DFT results

Crystal	Space group	System	experiment	Functional	Computed band gap Eg [eV]
ordered AlAs₀.₅Sb₀.₅	P4̄m2	-	-	LDA	0.7
Ge₂SnN₄	P2₁/m	-	-	PBE+rVV10L	0.9
MgCdSn₂O₆	R3	(0001)-plane biaxial strain: -2%	-	HSE06@PBE	3.3
SnZnO₂	-	atomically thin sheet	-	HSE06@PBE	2.1
ordered Sc₀.₅In₀.₅N	Fd3̄m	-	-	PBE0+D3(BJ)-ATM	3.4
La2FeScO6	P4/mmm	on the lattice of La2FeAlO6	-	HSEsol	0.0
ordered Ta₀.₅Nb₀.₅Co₂	F4̄3m	+2% [001] uniaxial strain	-	PBE	0.0
CoNiAu₂Sn₄	P2/m	(100)-plane biaxial strain: +3%	-	r2SCAN	0.0
ordered Mg₀.₂₅Zn₀.₇₅S	P4̄3m	-	Mg0.25Zn0.75S (alloy, P63mc): band gap = 3.95 eV (film, 300 K, optical transmission)	HSE06@PBE	3.4
TiSi₃O₈	P3m1	-	-	BLYP	4.3
H₂O	C222₁	-	H2O (ice, P63/mmc): optical gap = 7.4 eV (ultraviolet absorption edge)	HSE06@PBE	6.9
MgCd3S2Se2	P3m1	on the lattice of MgZn3S2Se2	-	PBE0	3.0
K3AgCr2O8	P-3m1	-	-	HSE06	3.4
rocksalt HgS	-	keeping the CdS lattice	unstrained HgS (P3221): band gap = 2.0 eV	revPBE	0.0
SbI₃	P6₃	-2.4% [112̄0] uniaxial strain	unstrained SbI3 (R-3): band gap = 2.3 eV	HSE06@PBE	2.2
MoReTe₄	C2/m	+2.4% [010] uniaxial strain	-	PBEsol	0.0
HfCl₄	P2/c	-	-	HSE06@PBE	5.5
6H-ZnSe	P6₃mc	+1.5% [11̄00] uniaxial strain	unstrained ZnSe (sphalerite, F-43m): band gap = 2.58 eV (at Γ)	HSE06+D3(BJ)	2.5
In₂GaAlN₄	P3m1	-	-	HSEsol	1.3
In₂CuO₄	I4/mmm	keeping the Y₂CuO₄ lattice	-	PBEsol	0.0
Cs2GeCl6	Fm-3m	-2.25% biaxial strain in the (001) plane, other dimensions held	-	rSCAN	2.4
LiBiO₃	R3̄c	-	LiBiO3 (Pccn): optical gap = 1.8 eV (diffuse reflectance)	BLYP	0.6
beta-Si₃N₄	-	(112̄0)-plane biaxial strain: +1.6%	unstrained Si3N4 (amorphous): band gap = 5.0 eV (stoichiometric)	HSE06@PBE	5.5
Li₂BiNbO₆	Fm3̄m	keeping the Li₂TaNbO₆ lattice	-	LDA+U	1.8